First-principles data

* Al6P3As2Sb (space group P3m1, trigonal): HSE06 hybrid DFT (remark: doubtful: it includes the strain energy of another functional's geometry) E_form -0.58 eV atom⁻¹
* TiCu2Ga (space group Fm-3m, cubic), constrained to the TiCu2Al lattice: HSE06 hybrid DFT calculated energy gap 0.00 eV
* Ba3BPO3 (space group P63/mmc, hexagonal): r2SCAN+D3(BJ) E_form -2.53 eV atom⁻¹
* half-Heusler TiIrAs, at 2 GPa: HSE06 hybrid DFT (remark: without LO-TO splitting) highest phonon wavenumber at q = 0 (without LO–TO splitting) 268 cm⁻¹
* Rb4BeP2 (space group R-3m, rhombohedral): HSE06 hybrid DFT calculated smallest direct gap 1.699 eV
* Cd2Be2STe3 (space group P3m1, trigonal): SCAN calculated energy gap 0.80 eV
* YPdSi2 (space group R-3m, rhombohedral), constrained to the YPdGe2 lattice: rSCAN density of electronic states g(E) within roughly 0.2 eV on either side of the Fermi level 0.350 states/eV per atom, average v_F 6.392 10⁵ m/s
* NbMoSe3Te (space group P3m1, trigonal): TM (remark: doubtful: it includes the strain energy of another functional's geometry) E_form -0.69 eV atom⁻¹
* A15 V3Ir: HISS (remark: without LO-TO splitting) highest phonon wavenumber at q = 0 (without LO–TO splitting) 337 cm⁻¹
* AgSn3 (space group P4/mmm, tetragonal): r2SCAN meta-GGA atomic volume 24.6 A^3/atom
* NaLiScMnSe4 (space group P2/m, monoclinic): DFT (PBEsol) E_form -1.11 eV atom⁻¹
* PbGeTe3 (space group P-31m, trigonal): r2SCAN+rVV10 density of electronic states g(E) within roughly 0.4 eV on either side of the Fermi level 0.466 states/eV per atom, maximum zone-centre vibrational frequency of the computational cell 262.2 cm⁻¹
* ZnAl2O4 (space group Imma): HSE06 hybrid DFT calculated energy gap 5.18 eV
* Rb2AgAlCl6 (space group Fm-3m): HSE06 hybrid DFT calculated smallest direct gap 3.733 eV
* GeBi2Te4 (space group R-3m, rhombohedral), constrained to the SnBi2Te4 lattice: rVV10 (remark: without LO-TO splitting) highest phonon wavenumber at q = 0 (without LO–TO splitting) 133 cm⁻¹ [experimental value: unstrained GeBi2Te4 (R-3m): highest zone-centre phonon = 152 cm⁻¹ (single crystal, 300 K, Raman scattering)]
* Ga2SiTe (space group I-42d, tetragonal), under uniaxial strain of -1% in the [001] direction: r2SCAN meta-GGA (remark: doubtful) direction-averaged optical dielectric constant 12.27, direction-averaged n(0) 3.503